cubic MoTeBr [F-43m] was studied in PBE, where its volume equals 26 Å³/atom. Within MACE-MPA-0 (machine-learned potential), Li4Zr2SiGeO10 [P-4m2] is found to have a formation energy of -2.7 eV/atom. rhombohedral Zn$_6$CdSe$_3$Te$_4$ [R3m] was studied in Stillinger-Weber (force field), where its shear modulus (Hill average) equals 25.50 GPa, its Young's modulus (Hill average) equals 67.46 GPa, its elastic constant C11 equals 108.6 GPa, its elastic constant C12 equals 51.01 GPa, its elastic constant C13 equals 40.71 GPa and its elastic constant C33 equals 93.06 GPa. Within MACE-MPA-0 (machine-learned potential), monoclinic LiCoF$_4$ (lithium cobalt fluoride) [P2$_1$/c] (remark: not the ground state) is found to have a volume of 12 Å³/atom. In experiments on it, the volume is 10.65 Å³/atom (diffraction). hafnon (HfSiO$_4$) (+3.38% shear strain between [100] and [001]) was studied in PET-OMat-S (machine-learned potential) (remark: without LO-TO splitting), where its highest zone-center phonon frequency equals 994 cm-1. Experimentally, unstrained HfSiO4 (I41/amd) has a highest zone-centre phonon of 1022 cm⁻¹ (powder, Raman spectroscopy). Within PBEsol, rhombohedral GeSi$_4$ [R3m] (+2% uniaxial strain along [0001]) is found to have a mean electron effective mass of 0.27 m_e. Within CHGNet 0.3.0 (machine-learned potential), hexagonal ZrMoP (zirconium molybdenum phosphide) [P-62m] (+1.6% biaxial strain in the (0001) plane) is found to have a volume of 16 Å³/atom. Within PBEsol, willemite-II Si$_3$N$_4$ [I-43d] is found to have a lowest optical phonon at the zone centre (negative if imaginary) of 272.7 cm⁻¹ and a mean electronic relative permittivity of 4.742. As measured, Si3N4 (phase not stated) has an electronic permittivity of 4. orthorhombic SmCo4Cd2 [#69] was studied in PBE, where its volume equals 17 Å³/atom. Within PBE0@PBE, cubic AlLaO$_3$ (+1.5% uniaxial strain along [110]) is found to have a calculated smallest direct gap of 5.864 eV. When unstrained AlLaO3 (R-3c) is measured, the band gap is 5.6 eV (single crystal, optical measurement). Within PBEsol, monoclinic KLiMn$_3$O$_6$ (potassium lithium manganese oxide) [C2] (at 4 GPa) is found to have a largest spin moment on one atom of 3.404 μB. trigonal SrGeTeS$_6$ [P-31m] was studied in r²SCAN, where its formation energy equals -0.4 eV/atom. monoclinic YSc$_6$InN$_8$ (yttrium scandium indium nitride) [C2/m] was studied in SevenNet-0 (machine-learned potential), where its volume equals 12 Å³/atom. tetragonal Sr$_2$HfZrO$_6$ (strontium hafnium zirconium oxide) [I4/m] (on the lattice of Sr2HfTiO6) was studied in PBEsol, where its mean distance to the nearest neighbour equals 2.118 Å and its mean distance from the Zr site to its 6 nearest neighbours equals 2.040 Å. Within LDA, α-GaPO4 [P3121] is found to have a lowest optical phonon at the zone centre (negative if imaginary) of 48.95 cm⁻¹, a mean electronic relative permittivity of 2.781, a long-wavelength refractive index (mean over directions) of 1.668 and a birefringence (extraordinary less ordinary index) of 0.020. As measured, it has an electronic permittivity of 2.57 (optical) and a refractive index of 1.603 (quartz type, at 589 nm). Within PBEsol, MoAg [P4/mmm] (-1.2% biaxial strain in the (001) plane) is found to have a density of states within about 0.2 eV of the Fermi level of 0.650 states/eV per atom, a mean Fermi velocity of 5.943 10⁵ m/s and a mean in-plane stress, positive in tension of -4.936 GPa. Within optB88-vdW, a sheet of HfZrS4 (+3% uniaxial strain in its plane, at right angles to a shortest lattice vector) is found to have an electron affinity of 5.5 eV. Within PBE, zinc-blende HfC is found to have a Poisson's ratio (Hill average) of 0.409. Experiment gives HfC (Fm-3m) a Poisson's ratio of 0.166 (polycrystal, 95% dense, 298 K). Au3Al2GaS6 [Cm] was studied in PET-OMat-S (machine-learned potential), where its shear modulus (Hill average) equals 9.06 GPa, its Young's modulus (Hill average) equals 25.03 GPa, its Poisson's ratio (Hill average) equals 0.382, its longitudinal speed of sound in a polycrystal equals 2.967 km/s, its transverse speed of sound in a polycrystal equals 1.296 km/s and its elastic Debye temperature equals 152.6 K. Within PBEsol, CuMnSb [I-4m2] (+1.5% biaxial strain in the (110) plane) is found to have a net magnetic moment of 0.0 μB/atom. Within HSE06+D3(BJ), a two-dimensional (2D) nanosheet of GeSnI$_4$ is found to have a calculated smallest direct gap of 3.032 eV. Within PBEsol, InAl2N3 [Cmc21] is found to have a mean electron effective mass of 0.25 m_e. Within GW (G0W0 from PBE), rhombohedral Sb$_2$Se$_2$Te [R-3m] (-1.5% uniaxial strain along [1-100]) is found to have a calculated smallest direct gap of 0.299 eV. Within PBE+D3(BJ), a sheet of Au2AlGaSe2Te2 (remark: doubtful) is found to have an electron affinity of 5.1 eV. Within PBEsol, orthorhombic Al$_2$O$_3$ (aluminum oxide) [Pna2$_1$] (remark: doubtful) is found to have a hole mass (harmonic mean over directions) of 4.639 m_e. Within PBEsol, orthorhombic VSi (vanadium silicide) [Amm2] (-0.5% uniaxial strain along [001]) is found to have a density of states within about 0.2 eV of the Fermi level of 0.546 states/eV per atom and a mean Fermi velocity of 4.455 10⁵ m/s. K3NaCr2O8 [P-3m1] was studied in PBE (remark: without LO-TO splitting), where its highest zone-center phonon frequency equals 959 cm-1. Measurements on it find a highest zone-centre phonon of 943.5 cm⁻¹ (powder, 297 K, infrared absorption). tetragonal CuFeTaO$_4$ (copper iron tantalum oxide) [P4$_3$22] was studied in r²SCAN, where its largest spin moment on one atom equals 3.650 μB. trigonal ZnCdSeTe [P3m1] (+0.5% biaxial strain in the (0001) plane) was studied in Stillinger-Weber (force field) (remark: without LO-TO splitting), where its highest zone-center phonon frequency equals 299 cm-1. Within MACE-MPA-0 (machine-learned potential), tetragonal TiWRuAl$_2$ intermetallic [I4mm] is found to have a lowest optical phonon at the zone centre (negative if imaginary) of 113.9 cm⁻¹. Within SevenNet-l3i5 (machine-learned potential), AgAuAl [R3m] is found to have a volume of 17 Å³/atom. Within r²SCAN, Zn4S3Se [P3m1] is found to have a formation energy of -0.9 eV/atom.